{"formula": "amorphous In2O3", "case": "O atom (bonded to 4 In at 2.06 to 2.37 Å), defect-free, quenched sample 3", "xc": "r2SCAN with semicore states", "remark": "such values missed their lab check; a learned potential made the glass; the sign means little, as η is near 1", "nuclear quadrupole coupling constant C_Q of ¹⁷O [MHz]": 3.14}
{"formula": "InGaZnO4", "sg": "P2/m", "case": "W on Ga's site, with its cations ordered, net spin 0 μB at charge +3 and 1 μB at charge +2", "xc": "HISS", "remark": "from an extrapolated curve; such barriers missed their lab check, and real ones can be far lower", "height of the crossing point above the initial-state minimum in the configuration coordinate diagram, electron capture at q = +3 [eV]": 0.01}
{"formula": "splitting of Si(CH3)3–OSiH3 (a cluster mimicking low-k organosilica) at the Si–O bond by H3PO4 and H3O⁺ acting together in water", "case": "extra explicit H2O: 3, etchant: 1 mol/L, preassociated, pathway: direct, no adduct", "xc": "ωB97M-V/C-PCM//B3LYP-D4", "remark": "this method missed its lab check", "G_rel of the reactant complex (RC) at 25 °C, with the infinitely separated reactants set to zero [kJ mol⁻¹]": 29.6, "free energy of activation (ΔG‡) measured from the separate reactants for replacing one Si-O bond by a new Si-O bond with 2 hydrogen transfers at 25 °C [kJ mol⁻¹]": 85.8, "free energy of the product complex with respect to the isolated reactants at 25 °C [kJ mol⁻¹]": 27.3}
{"formula": "gas-phase reaction GaH3 → GaH + H2", "xc": "transition-state theory on r2SCAN-D4//PBE0-D3(BJ)", "remark": "not checked against measurements", "log10 of the first-order rate coefficient at the high-pressure limit, in s⁻¹, at 200 °C": -10.1, "log10 of the first-order rate coefficient at the high-pressure limit, in s⁻¹, at 300 °C": -5.9, "log10 of the first-order rate coefficient at the high-pressure limit, in s⁻¹, at 400 °C": -2.9}
{"formula": "SiF2CH3 on Ni-terminated δ-Ni2Si(100), indexed with b < a < c", "xc": "r2SCAN+rVV10//rev-vdW-DF2", "remark": "the same calculation in rev-vdW-DF2 missed its lab check", "E_f (vs. CH4(g), SiH4(g), HF(g), H2(g)) [eV]": -3.70}
{"formula": "wurtzite gallium mononitride", "sg": "P63mc", "case": "complex of a hydrogen interstitial and oxygen on the nitrogen site, charge 0, Cs symmetry, local vibrational mode: the 4th highest of 4, in a phonon gap", "xc": "r2SCAN meta-GGA", "remark": "its lab check passed, but had no case like this", "harmonic vibrational frequency [cm-1]": 434, "ω_harm (defect H → D) [cm-1]": 427, "harmonic wavenumber after ¹⁶O → ¹⁸O isotopic substitution of the defect's oxygen [cm-1]": 416}
{"formula": "aqueous cleavage of the Sb-O bond of Sb(OH)2-OSb(OH)2 (a cluster model of the native oxide of a III-V compound of Sb) by OH⁻", "case": "associative pathway, 3 additional explicit waters, etchant concentration 1 mol/L", "xc": "ωB97M-V/C-PCM//B3LYP-D4", "remark": "this method missed its lab check", "G_rel of the reactant complex (RC) at 25 °C, with the infinitely separated reactants set to zero [kJ mol⁻¹]": -9.5, "Gibbs free energy difference ΔG at 25 °C of transition state 1 (Sb-O formation accompanied by H transfer) with respect to the sum of the isolated reactants [kJ mol⁻¹]": 5.1, "ΔG of the adduct intermediate with respect to the separate reactants at 25 °C [kJ mol⁻¹]": -14.2, "Gibbs energy of the second transition state relative to the separated reactants (Sb-O forms and Sb-O breaks, 25 °C) [kJ/mol]": 15.4, "free energy of the product complex with respect to the isolated reactants at 25 °C [kJ mol⁻¹]": 2.4}
{"formula": "bare Si(001)-2×1", "case": "band of the Si-H stretch of SiH bonded to C and two Cl (one mode per cell) at the reacting site after the step SiH2Cl2(g) → SiHCl2* + H* (at the two atoms of one dimer (bare Si and bare C)), simulation cell of 2.4 nm²", "xc": "r2SCAN+rVV10", "remark": "the product may have lower forms", "average length of the stretching bonds [Å]": 1.480, "bond-parallel Cartesian force constant k∥ between the two bonded atoms [eV/Å²]": 16.8}
{"formula": "cuprite (red copper oxide)", "xc": "rev-vdW-DF2", "atomic volume [Å3/atom]": 13, "experiment": "volume = 12.97 Å³/atom (diffraction)"}
{"formula": "monoclinic hafnium(IV) oxide", "case": "chromium on the hafnium site, total magnetization (μB): 3 for q = -1, 4 for q = -2", "xc": "HSE06 + one-dimensional multiphonon theory", "remark": "one vibration describes it poorly; other routes probably dominate; such values missed their lab check badly, and real capture can be far faster", "electron capture cross section by direct multiphonon emission at 300 K for the defect in charge state -1 [cm²]": 9.4e-18, "electron capture cross section by direct multiphonon emission at 150 K for the defect in charge state -1 [cm²]": 2.5e-18, "electron capture cross section by direct multiphonon emission at 450 K for the defect in charge state -1 [cm²]": 1.6e-17, "Cn (300 K, direct multiphonon capture, defect charge q = -1 before capture) [cm³/s]": 8.8e-11, "activation energy of the electron capture cross-section near 300 K, charge state -1 [eV]": 0.04}
{"formula": "H2O* → OH* + H* on EtCp-precovered Ru(0001) (1.9 EtCp/nm²)", "case": "A = 1.59 nm²", "xc": "optB88-vdW//rev-vdW-DF2", "remark": "the same calculation in rev-vdW-DF2 missed its lab check on clean surfaces' barriers", "activation energy from the adsorbed reactant [eV]": 0.62, "reverse activation barrier from the separately adsorbed products [eV]": 1.16}
{"formula": "antipolar orthorhombic (Pbca) Hf0.5Zr0.5O2 with Al on 12.5% of the cation sites, Ti on 6.25% of the cation sites and compensating vacancies on 3.12% of the O sites", "case": "stress-free, one quasi-random Hf13Zr13Al4Ti2O62 cell", "xc": "DFT-LDA", "remark": "not checked against measurements", "theoretical VBM–CBM gap (counting any defect levels) [eV]": 2.8}